DFT results

Compound & Symmetry & observed & Theory & Remark & Result \\
\hline
MgZnCd2Te2Se2 & Cm & - & PBEsol+D3(BJ) & doubtful: it includes the strain energy of another functional's geometry & ΔH$_{mix}$ relative to MgZnCd$_{2}$Te$_{4}$ (Cm) and MgZnCd$_{2}$Se$_{4}$ (Cm) 28.24 meV atom⁻¹ \\
CaBr2 & Fm-3m & CaBr2 (Pnnm): volume = 32.74 Å³/atom (diffraction) & PBEsol+D3(BJ) & - & V/N 28.2 Å³ per atom \\
TlAlPAs & Cc & - & r2SCAN & - & formation enthalpy -0.29 eV per atom \\
TaW2MoP4 & C2 & - & r2SCAN & - & λ$_{ep}$ 0.383; electronic MFP λ$_{e}$ (T = 300 K) 6.266 nm \\